Calculated properties

HSE12s predicts that Ni5CoSi3 (I-4m2) has a volume per atom of 12 Å^3/atom. DFT (LDA) gives WRh3 (P63/mmc) a volume per atom of 14 Å^3/atom. As measured, WRh3 (P63/mmc) has a volume of 14.00 Å³/atom (diffraction). vdW-DF3-opt1 predicts that GeSiO4 (Cmmm) has a volume per atom of 9 Å^3/atom. MACE-MPA-0 (machine-learned potential) predicts that Li5AsO5 (C2/m) has a volume per atom of 9 Å^3/atom. DFT (r2SCAN) gives Sn6Cu3Ag2Pd (P3m1) a volume per atom of 20 Å^3/atom. CHGNet 0.3.0 (machine-learned potential) predicts that Sb6TeSe3 (Pm) (+2.4% biaxial strain in the (100) plane) has a volume per atom of 31 Å^3/atom. DFT (r2SCAN) gives AlAgY (P-62m) a volume per atom of 21 Å^3/atom. MACE-MPA-0+D3(BJ) (machine-learned potential) gives SeOI2 (P2_1/c) (at 1 GPa) a volume per atom of 29 Å^3/atom.